Compound & Space group & Case & experiment & Functional & Remark & Result \\
\hline
RaMnWO$_6$ & P312 & at 6 GPa & - & LAK & - & largest spin moment on one atom 2.864 μB \\
MgZnV2O6 & Amm2 & spins up-up-down & - & PBEsol+U & - & largest spin moment on one atom 0.742 μB; energy relative to the parallel start 0.133 meV per V atom \\
RbMnCl3 & P4/mbm & spins parallel & RbMnCl3 (phase not stated): ordered moment = 3.9 μB (for Mn, 4.2 K, from (100)+(003)+(101) magnetic lines, neutron diffraction) & r²SCAN & - & largest spin moment on one atom 4.542 μB \\
Sr$_2$NiO$_2$Br$_2$ & I4/mmm & opposite spins on successive (101) layers & - & HSE06+D3(BJ) & - & largest spin moment on one atom 0.037 μB \\
MnNiV2O7 & C2 & - & - & r2SCAN+rVV10 & not the ground state & largest spin moment on one atom 4.135 μB \\
CrGaB$_2$O$_6$ & R$\bar{3}$ & uniaxial [0001] strain of +2.25% & - & HSE06 & - & largest spin moment on one atom 2.885 μB \\
InMnGaCl$_6$ & P312 & FM state & - & HSE06 & - & largest spin moment on one atom 4.549 μB \\
C$_{10}$H$_{24}$N$_2$NiO$_6$ & C2 & - & - & HISS & - & largest spin moment on one atom 1.765 μB \\
C12H10CuN12 & P-1 & -0.75% biaxial strain in the (001) plane & - & r2SCAN+D3(BJ) & - & largest spin moment on one atom 0.678 μB; energy relative to the unstrained cell 0.079 meV/atom; mean in-plane stress, positive in tension -0.132 GPa \\
BaVO$_3$ & P2$_1$/m & - & - & B1WC & - & largest spin moment on one atom 0.977 μB \\
Ni3Pb & Pm-3m & on the lattice of Pd3Pb & - & PBEsol & - & largest spin moment on one atom 0.000 μB \\
In$_2$Ga$_2$ZnCuO$_8$ & Pm & uniaxial [010] strain of +1% & - & r²SCAN & - & largest spin moment on one atom 0.680 μB; energy relative to the unstrained cell 0.309 meV/atom; uniaxial stress, positive in tension 0.981 GPa \\
inverse Heusler Mn2CoAl & F-43m & - & - & HSE06 & doubtful & largest spin moment on one atom 3.731 μB \\
MnGe$_2$F$_6$ & P$\bar{1}$ & - & - & rev-vdW-DF2 & - & largest spin moment on one atom 4.557 μB \\
CoCu3 & P4/nmm & - & - & r2SCAN+rVV10 & doubtful & largest spin moment on one atom 1.791 μB \\
Cu$_2$CoTiSe$_4$ & I$\bar{4}$2m & - & - & revTPSS & - & largest spin moment on one atom 2.213 μB \\
Fe$_6$In$_2$N & P4/mmm & - & - & HSE06 & doubtful: the cells may be in different spin or electronic states, so their differences needn't come from the stated change & largest spin moment on one atom 2.881 μB \\
CaLa$_2$MnO$_6$ & R$\bar{3}$ & - & - & vdW-DF-cx & - & largest spin moment on one atom 2.588 μB \\
NiWO4 & P2/c & - & ordered moment = 2.25 μB (for Ni, by neutron diffraction, on a single crystal) & PBEsol+U & not the ground state & largest spin moment on one atom 1.807 μB \\
Ca$_2$MnBr$_6$ & R$\bar{3}$ & - & - & r2SCAN+rVV10 & - & largest spin moment on one atom 4.520 μB \\
NiRuF$_6$ & P312 & - & - & HSE06 & - & largest spin moment on one atom 1.803 μB \\
Fe3PbTe2 & P63/mmc & on the lattice of Fe3GeTe2 & - & r2SCAN+rVV10 & - & largest spin moment on one atom 2.733 μB; Poisson's ratio (Hill average) 0.386 \\
CsVAs$_2$O$_7$ & C2 & +4.5% biaxial strain in (010), no Poisson relaxation & - & r²SCAN & - & largest spin moment on one atom 1.862 μB; energy relative to the unstrained cell 15.24 meV/atom; mean in-plane stress, positive in tension 3.020 GPa \\
Cd$_3$MnTe$_4$ & R3m & - & - & HSE06 & - & largest spin moment on one atom 4.533 μB \\